How well do first-principles methods describe Ba5Ru2O9Cl2 (P63/mmc)?

Volume: calculated: r2SCAN 20.53 Å³/atom; r2SCAN+rVV10 20.2 Å³/atom | expt.: 20.60 Å³/atom (diffraction)